Mn in P4132
functional: DFT-PBEsol
volume: 10 Å³/atom
experiment: Mn (I-43m): volume 12.21 Å³/atom (298 K, diffraction)

SnSi3C4 in Pmm2, no. 25
functional: r2SCAN+D3(BJ)
mean electron effective mass: 0.29 m_e

2H-aluminum phosphide
functional: PET-MAD-S 1.6+D3(BJ) (machine-learned potential)
remark: without LO-TO splitting
highest zone-center phonon frequency: 444 cm-1

Sr2OI2 in Ibam, no. 72, (100) biaxial strain, ε = +1%
functional: HSE06@PBE
remark: doubtful: the step to a band edge, which was taken from another method's bands, may not hold here
theoretical band gap: 4.3 eV